Computed values

- RbTlF2 (Amm2): hybrid DFT (HSE06) volume 24.6 Å³ per atom
- Hg5ZnS4TeSe (Pm, no. 6): DFT (r2SCAN) volume 26.9 Å³ per atom
- Ag2GeS2Te (Imm2): PET-MAD-S 1.6 (machine-learned potential) volume 25.3 Å³ per atom
- Ni8AgIn3 (P-6m2, no. 187): DFT (PBEsol) volume 13.2 Å³ per atom
- Pb2Hg2SSe3 (R3m, no. 160): SG4 volume 32.0 Å³ per atom
- Sn2Si7C (R3m, no. 160): PET-OMat-S (machine-learned potential) volume 20.9 Å³ per atom
- YScTi2V2Ir4 (C222), -3% biaxial strain in the (001) plane: HISS volume 17.4 Å³ per atom
- Sr3AsClBr2 (P4/mmm, no. 123): DFT (r2SCAN) volume 34.1 Å³ per atom
- FeNi (Pm-3m, no. 221): SevenNet-l3i5 (machine-learned potential) volume 11.3 Å³ per atom [measured: FeNi (P4/mmm): volume 11.49 Å³/atom (diffraction)]
- Mo3Ir4Co (Cmm2, no. 35): MACE-MPA-0 (machine-learned potential) volume 14.5 Å³ per atom
- Sr2LuBiO6 (C2/m, no. 12): DFT (PBEsol) volume 14.5 Å³ per atom
- TaWSn2S8 (P3m1, no. 156): HSE06+D3(BJ) volume 19.3 Å³ per atom
- TiWAl6 (C2/m, no. 12), +0.5% uniaxial deformation along [100]: MACE-MPA-0 (machine-learned potential) volume 14.9 Å³ per atom
- La2InO2 (I4/mmm, no. 139), biaxial ε_∥ = +1.6%, (001) plane: DFT (PBEsol) volume 23.2 Å³ per atom
- CdMoF6 (R-3, no. 148), biaxial ε_∥ = -1.6%, (0001) plane: hybrid DFT (HSE06) (remark: doubtful: it relaxed to a cell whose proportions differ from the given one's by over 8%) volume 16.3 Å³ per atom
- HfNbS4 (P-3m1, no. 164), +0.8% uniaxial deformation along [1-100]: rVV10 volume 21.4 Å³ per atom
- Fe2Pd3Ni3 (Pm), -0.75% biaxial strain in the (001) plane: EAM (force field) volume 12.7 Å³ per atom
- Sr2Sb2O2Se3 (C2/m, no. 12): DFT (PBEsol) volume 23.2 Å³ per atom [measured: Sr2Sb2O2Se3 (P21/c): volume 24.05 Å³/atom (295 K, diffraction)]
- Cu4Ag2Al9 (C2/m, no. 12): EAM (force field) volume 15.6 Å³ per atom
- IrPt4Ag3 (P3m1, no. 156), biaxial ε_∥ = +1.5%, (0001) plane: DFT (PBEsol) volume 15.7 Å³ per atom
- La5Ag4Cd (P4/mmm, no. 123), biaxial ε_∥ = +1%, (001) plane: MACE-MPA-0 (machine-learned potential) volume 28.8 Å³ per atom
- In3Al2N2As3 (R3m, no. 160), biaxial ε_∥ = -1.2%, (0001) plane: SevenNet-0 (machine-learned potential) volume 21.0 Å³ per atom
- BaCdMnO4 (Fmm2, no. 42): DFT (PBEsol) (remark: doubtful: it relaxed to a cell whose proportions differ from the given one's by over 8%) volume 12.7 Å³ per atom
- InCuO (Cmme, no. 67): SevenNet-0 (machine-learned potential) volume 17.6 Å³ per atom
- ZnGaF5 (Immm, no. 71), -1.5% uniaxial deformation along [100]: hybrid DFT (HSE06) volume 12.6 Å³ per atom
- Hg2Mg4S2Te3Se (Cm, no. 8): PET-OMat-S+D3(BJ) (machine-learned potential) volume 28.8 Å³ per atom
- lithium aluminum diselenide (Aem2, no. 39): PET-MAD-S 1.6 (machine-learned potential) volume 23.3 Å³ per atom
- Fe4Co4PtNi (Amm2, no. 38), under 15 GPa: PET-OMat-S (machine-learned potential) volume 10.3 Å³ per atom
- Hf2FeN (R3m, no. 160): DFT (PBEsol) volume 13.7 Å³ per atom
- TaW4MoAs6 (P3m1, no. 156), -0.8% uniaxial deformation along [0001]: DFT (PBEsol) volume 17.1 Å³ per atom
- Ni5CuIn4 (P4/mmm, no. 123): DFT (PBEsol) volume 14.1 Å³ per atom
- OsPd8 (I4/mmm, no. 139): DFT (PBEsol) volume 14.5 Å³ per atom